DFT results

crystal, space group, measured, functional, volume [A^3/atom]
orthorhombic NiBO3, Cmcm, -, r²SCAN, 8.6
rhombohedral CeLi6K2O6, R-3, -, r²SCAN, 13.7
tetragonal Pd4Te, P-421c, -, r²SCAN, 17.2
triclinic WTe3O12, P-1, -, r2SCANh, 11.7
tetragonal TaCu5La2Ba4O14, P4/mbm, -, r²SCAN, 14.3
behierite (TaBO4), -, volume = 8.82 Å³/atom (diffraction), r²SCAN, 8.8
tetragonal Ta2ZnO6, P42/mnm, Ta2ZnO6 (Pbcn): volume = 11.32 Å³/atom (diffraction), r²SCAN, 11.5
InGaS2, Pmn21, -, r2SCAN+rVV10, 22.0
monoclinic VScO4, C2/m, VScO4 (I41/amd): volume = 11.72 Å³/atom (diffraction), r2SCAN+rVV10, 12.5
Cs4CdAs14, C2, "Cs4CdAs14 (P21/c): volume = 33.59 Å³/atom (200 K, diffraction)", r2SCAN+rVV10, 35.9
monoclinic Na2Ba2O6, P21/c, -, r²SCAN, 15.2
monoclinic BeZnSi2N4, Pc, -, r²SCAN, 9.3
rhombohedral MgLa2SiO6, R-3, -, r2SCAN+U, 11.1
Hf2Pd7Pt6, P63/mcm, -, r²SCAN, 15.6
CaSbS2F, P4/nmm, -, vdW-DF3-opt2, 20.3
trigonal AuRuCo, P3m1, -, r²SCAN, 14.2